At the PBEsol level, TiSiO4 [Cmmm] (at the lattice parameters of SnSiO4) (remark: without LO-TO splitting) shows a highest optical phonon frequency at Γ of 756 1/cm.
According to r2SCAN, NbTaLu2O8 [Immm] has a m_e* of 1.05 m₀.
According to PBEsol, Pb2ZrSnO6 [P4mm] has a directional harmonic mean hole mass ⟨1/m_h*⟩⁻¹ of 0.666 m₀.
According to MACE-MPA-0 (machine-learned potential), Cs2Zn3N2Se [P6/mmm] has a lowest q = 0 optical phonon frequency ν_opt (minus sign if imaginary) of -129.3 1/cm.
According to WC, sinoite (Si2N2O) ((100) in-plane biaxial strain of +3%, no out-of-plane cell relaxation) has a m_e* of 0.52 m₀.
According to SevenNet-l3i5 (machine-learned potential), wurtzite Si0.5Ge0.5 has a G_VRH of 38.52 GPa, a Young's modulus E in the Hill approximation of 98.06 GPa, a second-order elastic constant C11 of 127.4 GPa, a second-order elastic constant C12 of 49.91 GPa, a second-order elastic constant C13 of 39.59 GPa and a second-order elastic constant C33 of 135.0 GPa.
According to HSE06, GeSi2 [Cm] (at a pressure of 6 GPa) has a computed direct band gap of 1.073 eV.
Measurements on TiSr2O4 (I4/mmm) find a highest zone-centre phonon of 578 cm⁻¹ (powder, Raman). At the PBEsol level, Ruddlesden-Popper TiSr2O4 [I4/mmm] (remark: without LO-TO splitting) shows a highest optical phonon frequency at Γ of 557 1/cm.